{"compound": "Ti3Nb2N5", "space_group": "R-3m, rhombohedral", "method": "PET-MAD-S 1.6 (machine-learned potential)", "remark": "without LO-TO splitting", "ω_max(Γ) [cm^-1]": 572}
{"compound": "rock-salt GaN", "space_group": "Fm-3m", "method": "DFT-PBE", "remark": "without LO-TO splitting", "ω_max(Γ) [cm^-1]": 183, "expt.": "GaN (F-43m): highest zone-centre phonon = 552 cm⁻¹"}
{"compound": "SnGeSe2", "system": "sheet, +0.8% uniaxial strain in its plane, at right angles to a shortest lattice vector", "method": "CHGNet 0.3.0 (machine-learned potential)", "remark": "without LO-TO splitting", "ω_max(Γ) [cm^-1]": 169}
{"compound": "TiVMn2B2", "space_group": "Fmm2, orthorhombic", "method": "SevenNet-l3i5 (machine-learned potential)", "remark": "without LO-TO splitting", "ω_max(Γ) [cm^-1]": 742}
{"compound": "Mg2Sb", "space_group": "Fm-3m, cubic", "method": "SevenNet-0 (machine-learned potential)", "remark": "without LO-TO splitting", "ω_max(Γ) [cm^-1]": 198}
{"compound": "VMoN2", "space_group": "R-3m, rhombohedral", "method": "MACE-MPA-0 (machine-learned potential)", "remark": "without LO-TO splitting", "ω_max(Γ) [cm^-1]": 460}
{"compound": "wurtzite ZnTe", "space_group": "P63mc", "system": "+1% biaxial strain in the (0001) plane, other dimensions held", "method": "DFT-PBE", "remark": "without LO-TO splitting", "ω_max(Γ) [cm^-1]": 165, "expt.": "unstrained ZnTe (F-43m): highest zone-centre phonon = 176.8 cm⁻¹ (inelastic neutron scattering at room temperature)"}
{"compound": "NaMg4LaSb4", "space_group": "P2/m, monoclinic", "method": "DFT-PBEsol", "remark": "without LO-TO splitting", "ω_max(Γ) [cm^-1]": 259}
{"compound": "Rb4PtPdC4", "space_group": "P-3m1, trigonal", "system": "under biaxial strain of -3% in the (0001) plane", "method": "PET-MAD-S 1.6 (machine-learned potential)", "remark": "without LO-TO splitting", "ω_max(Γ) [cm^-1]": 1808}
{"compound": "SnPbSi6", "space_group": "R3m, rhombohedral", "method": "PET-OMat-S (machine-learned potential)", "remark": "without LO-TO splitting", "ω_max(Γ) [cm^-1]": 436}
{"compound": "Ca2TiSnO6", "space_group": "Fm-3m, cubic", "method": "MACE-MPA-0+D3(BJ) (machine-learned potential)", "remark": "without LO-TO splitting", "ω_max(Γ) [cm^-1]": 861}
{"compound": "4H-germanium", "method": "DFT (LDA)", "remark": "without LO-TO splitting", "ω_max(Γ) [cm^-1]": 295, "expt.": "Ge (diamond, Fd-3m): highest zone-centre phonon = 300.7 cm⁻¹ (single crystal, 298 K, Raman scattering)"}
{"compound": "cubic aluminium phosphide", "system": "+1.5% [001] uniaxial strain", "method": "DFT (LDA)", "remark": "without LO-TO splitting", "ω_max(Γ) [cm^-1]": 439, "expt.": "unstrained AlP (zincblende, F-43m): zone-centre TO phonon = 54.62 meV (300 K)"}
{"compound": "KLaSn2O6", "space_group": "P4/mmm", "method": "MACE-MPA-0+D3(BJ) (machine-learned potential)", "remark": "without LO-TO splitting", "ω_max(Γ) [cm^-1]": 737}
{"compound": "beta-tin(IV) nitride", "system": "+3% (0001) biaxial strain, out-of-plane dimension fixed", "method": "PET-MAD-S 1.6 (machine-learned potential)", "remark": "without LO-TO splitting", "ω_max(Γ) [cm^-1]": 702}
{"compound": "SSi3O8", "space_group": "C2", "method": "MACE-MPA-0 (machine-learned potential)", "remark": "without LO-TO splitting", "ω_max(Γ) [cm^-1]": 1126}